Simulation summary

PBEsol+U gives a neutral O vacancy (next to 1 Cr and 2 Pd) in a sheet of CrPd2O6 (27-atom cell) a net spin moment of the cell of 6 μB and a largest spin moment on one atom of 2.439 μB.

r²SCAN+rVV10 gives Mo substituting for Al in ZnAl2O4 spinel (Fd-3m) (1 in 8) a net spin moment of the cell of 3 μB and a largest spin moment on one atom of 1.903 μB.

r2SCAN gives VFe5C2 (P21) (remark: doubtful) a volume of 9.9 Å³/atom.

PBEsol predicts that β-B2O3 has a lattice constant a of 7.826 Å, a lattice constant b of 4.624 Å, a lattice constant c of 4.134 Å, a density of 3.090 g/cm³, a mean distance to the nearest neighbour of 1.427 Å and a shortest distance between two atoms of 1.381 Å. Experimentally, B2O3 (Cmc21) has a = 7.803 Å (XRD, on the paper's own axes) and a density of 3.11 g/cm³ (B2O3-II).

PBEsol predicts that intermetallic NiCu (#141) has a volume of 10.8 Å³/atom.

r2SCAN gives intermetallic NaCaNi4In4 (#2) a bulk modulus of 66 GPa.

HSE06 predicts that a (1 0 0)-oriented surface of intermetallic Y3Co (#62) (10.3 Å slab) has a theoretical band gap of 0.00 eV. As measured, bulk Y3Co (Pnma) has a band gap of 0 eV (a metal, no gap).

r2SCAN gives a (1 0 0)-oriented surface of intermetallic PtAg2 (#10) (20.8 Å slab) a theoretical band gap of 0.00 eV.